- BaCa4Si3 in #123: DFT (PBE) (remark: without LO-TO splitting) top zone-centre optical mode 345 cm⁻¹
- Mg2S4SeZn3 in #160, +1.5% [11-20] uniaxial strain: PET-OMat-S (machine-learned potential) V/N 22.2 Å3/atom
- antifluorite Be2C: DFT (PBEsol) unit-cell parameter a 4.335 Å, theoretical density 2.449 g cm⁻³, mean nearest-neighbour distance 1.877 Å; vs measured: a = 4.33 Å (CaF2 type), density = 2.4 g/cm³
- HfO4Si in #216, -2.25% biaxial (001) strain at constant perpendicular cell length: DFT (PBE) (remark: without LO-TO splitting) top zone-centre optical mode 1127 cm⁻¹; vs measured: unstrained HfO4Si (I41/amd): highest zone-centre phonon = 1022 cm⁻¹ (powder, Raman spectroscopy)
- NbO4Sn in #166: SevenNet-l3i5 (machine-learned potential) V/N 11.5 Å3/atom
- Ti2W5 in #69: r2SCAN meta-GGA density of states within about 0.2 eV of the Fermi energy 0.782 states/eV per atom
- zinc blende SeZn in #216: GW (G0W0@PBE) calculated Eg^dir 2.601 eV; vs measured: band gap = 2.7 eV (zincblende, 298 K)
- Al3CoNiPt in #99, with the lattice vectors of RhCoPtAl3: vdW-DF2 density of states within about 0.2 eV of the Fermi energy 0.486 states/eV per atom, degree of spin polarisation around EF -9.12 %, largest local magnetic moment (spin contribution) 0.606 μB